Simulation summary

compound & space group & system & functional & remark & result & experiment \\
\hline
C15 NbCo2 & Fd-3m & - & PBE & - & DOS near EF (about ±0.2 eV) 1.636 states/eV per atom; largest atomic spin magnetic moment 0.027 μB; spin polarization around the Fermi energy -3.93 % & - \\
Ni6GaBi & Pmm2 & +3% biaxial strain in the (010) plane & LDA & doubtful & DOS near EF (about ±0.2 eV) 0.903 states/eV per atom & - \\
Pb3Si & R3m & - & LDA & - & DOS near EF (about ±0.2 eV) 0.296 states/eV per atom & - \\
delta-SnAu & P63/mmc & - & vdW-DF & - & DOS near EF (about ±0.2 eV) 0.307 states/eV per atom; mean carrier speed at the Fermi energy 11.86 10⁵ m/s & - \\
ReWTe4 & P-6m2 & - & vdW-DF-cx & - & DOS near EF (about ±0.2 eV) 0.582 states/eV per atom; spin polarization around the Fermi energy 21.87 %; largest atomic spin magnetic moment 0.438 μB & - \\
Ga2In2N3As & P3m1 & at 4 GPa & r2SCAN+D3(BJ) & doubtful: the k-mesh, or the interpolation on it, may be too coarse & DOS near EF (about ±0.2 eV) 0.173 states/eV per atom & - \\
PtRu & P-6m2 & -1.5% biaxial strain in the (11-20) plane & LDA & - & DOS near EF (about ±0.2 eV) 1.327 states/eV per atom; mean carrier speed at the Fermi energy 3.641 10⁵ m/s & - \\
Sn2CGe & P3m1 & -1% uniaxial strain along [0001] & PBE & - & DOS near EF (about ±0.2 eV) 0.206 states/eV per atom; mean carrier speed at the Fermi energy 3.731 10⁵ m/s; E(ε) − E(0) 0.969 meV per atom; uniaxial stress (tension positive) -1.375 GPa & - \\
CuAg3Co2 & P2/m & at 3 GPa & PBEsol & - & DOS near EF (about ±0.2 eV) 0.920 states/eV per atom; spin polarization around the Fermi energy -67.37 %; largest atomic spin magnetic moment 1.695 μB & - \\
Sn2Pt & Fm-3m & on the lattice of PtAl2 & PBEsol & - & DOS near EF (about ±0.2 eV) 0.285 states/eV per atom; mean carrier speed at the Fermi energy 7.818 10⁵ m/s & - \\
Cd2Bi & P63/mmc & at 1.5 GPa & PBE+SOC & doubtful & DOS near EF (about ±0.2 eV) 0.509 states/eV per atom & - \\
In2BAs3 & P3m1 & - & PBE & - & DOS near EF (about ±0.2 eV) 0.068 states/eV per atom & - \\
PbAgAu4La2 & R-3m & - & PW91 & - & DOS near EF (about ±0.2 eV) 0.401 states/eV per atom & - \\
PbGeAs2 & R3m & - & revTPSS & - & DOS near EF (about ±0.2 eV) 0.146 states/eV per atom & - \\
CoRh & Pm-3m & - & WC & - & DOS near EF (about ±0.2 eV) 1.578 states/eV per atom; mean carrier speed at the Fermi energy 2.852 10⁵ m/s; spin polarization around the Fermi energy -67.93 %; largest atomic spin magnetic moment 2.030 μB & - \\
β-AuCd & - & - & PBE & - & DOS near EF (about ±0.2 eV) 0.258 states/eV per atom & - \\
SnTeO5 & Amm2 & on the lattice of SnWO5 & PBEsol & doubtful & DOS near EF (about ±0.2 eV) 0.110 states/eV per atom & - \\
WTaN2 & P-6m2 & - & TPSS & - & DOS near EF (about ±0.2 eV) 0.417 states/eV per atom; mean carrier speed at the Fermi energy 5.550 10⁵ m/s & - \\
W5Ti2 & Fmmm & -0.75% uniaxial strain along [001] & PBE & - & DOS near EF (about ±0.2 eV) 0.874 states/eV per atom & - \\
Cu2Sc & I4/mmm & at 10 GPa & PBEsol & - & DOS near EF (about ±0.2 eV) 0.369 states/eV per atom; mean carrier speed at the Fermi energy 5.132 10⁵ m/s; m.p. 1373 K & Cu2Sc (I4/mmm) at ambient pressure: melting point = 1263 K \\
Ni3Au3Sn2 & R3m & at 20 GPa & LDA & - & DOS near EF (about ±0.2 eV) 0.427 states/eV per atom & - \\
Sn2Au3Pd3 & Pmm2 & -0.8% biaxial strain in the (001) plane & PBEsol & - & DOS near EF (about ±0.2 eV) 0.412 states/eV per atom; E(ε) − E(0) 0.850 meV per atom; avg. in-plane stress (+ = tension) -0.767 GPa & - \\
SnCr3P & P-421m & - & MS2 & doubtful & DOS near EF (about ±0.2 eV) 0.461 states/eV per atom; spin polarization around the Fermi energy 59.49 %; largest atomic spin magnetic moment 2.791 μB & - \\
Ti2Mo2CN3 & R3m & on the lattice of Zr2Ti2CN3 & rVV10 & - & DOS near EF (about ±0.2 eV) 0.517 states/eV per atom & - \\
PtPd & P-3m1 & - & PBEsol & - & DOS near EF (about ±0.2 eV) 2.097 states/eV per atom; mean carrier speed at the Fermi energy 2.740 10⁵ m/s & - \\
Nb2FeNaO6 & P4/mmm & at 10 GPa & r²SCAN & - & DOS near EF (about ±0.2 eV) 0.418 states/eV per atom; spin polarization around the Fermi energy -68.43 %; largest atomic spin magnetic moment 3.286 μB & - \\
AgGaO2 & P3m1 & - & PBEsol & doubtful & DOS near EF (about ±0.2 eV) 0.183 states/eV per atom & - \\
gallium(III) phosphide & P63/mmc & - & PBEsol & - & DOS near EF (about ±0.2 eV) 0.362 states/eV per atom; relative energy vs. the sphalerite-type polymorph 386.1 meV per atom & - \\
L12 Rh3Ta & - & - & PBE & - & DOS near EF (about ±0.2 eV) 0.558 states/eV per atom; mean carrier speed at the Fermi energy 5.103 10⁵ m/s; VRH shear modulus G 153.0 GPa; polycrystalline Young's modulus (Hill) 384.5 GPa; elastic stiffness c11 412.2 GPa; elastic stiffness c12 188.6 GPa & - \\
Ta2AsP & Imm2 & -3% biaxial strain in the (001) plane & r²SCAN & - & DOS near EF (about ±0.2 eV) 0.117 states/eV per atom; E(ε) − E(0) 36.76 meV per atom; avg. in-plane stress (+ = tension) -12.07 GPa & - \\
AlIn & R-3m & - & PBE & doubtful: the k-mesh, or the interpolation on it, may be too coarse & DOS near EF (about ±0.2 eV) 0.445 states/eV per atom; mean carrier speed at the Fermi energy 13.39 10⁵ m/s & - \\
In4NP2Sb & P-4m2 & - & PW91 & doubtful & DOS near EF (about ±0.2 eV) 0.081 states/eV per atom & - \\